* silver(I) dicyanamide (AgC$_{2}$N$_{3}$) (Cmcm), +1% uniaxial strain along [001]: HSE (remark: doubtful) harmonic mean of the directional hole effective masses 1.133 mₑ
* Au$_{2}$CuSn (R3m): HSE12+SOC atomic volume 18.9 Å³/atom
* Pb$_{3}$Ge$_{2}$Sn (I$\bar{4}$m2): OFR2 D(E) averaged from about 0.2 eV below to about 0.2 eV above E$_{F}$ 0.233 states/eV per atom
* CoPdAs (Pnma): LDA formation enthalpy -0.39 eV atom⁻¹
* Cd3Zn5S6Te2 (P3m1): r2SCAN+rVV10+SOC atomic volume 23.6 Å³/atom
* antimony(V) chloride (SbCl$_{5}$) (P2$_{1}$/c), at 1 GPa: HSE06+D3(BJ) theoretical minimum direct band gap 2.951 eV, harmonic mean of the directional hole effective masses 2.096 mₑ
* ordered BeS$_{0.5}$Te$_{0.5}$ (I$\bar{4}$2d): r2SCAN+rVV10 (remark: doubtful) effective mass of electrons 0.34 mₑ
* NiCr$_{2}$SnO$_{6}$ (R3), +1.5% biaxial strain in the (11-20) plane: r²SCAN out-of-plane strain normal to (11$\bar{2}$0) -1.275 %
* Ni2Ge (P63/mmc): LAK D(E) averaged from about 0.2 eV below to about 0.2 eV above E$_{F}$ 0.579 states/eV per atom
* cadmium hexafluorozirconate (CdZrF$_{6}$) (Cmme): mBJ theoretical bandgap energy 7.49 eV
* B2 zinc monoxide: r²SCAN atomic volume 9.3 Å³/atom [experiment: ZnO (P63mc): volume = 11.90 Å³/atom (298 K, diffraction)]
* MnFe$_{3}$S$_{4}$ (P$\bar{4}$2m): SevenNet-0 (machine-learned potential) bulk modulus K 42 GPa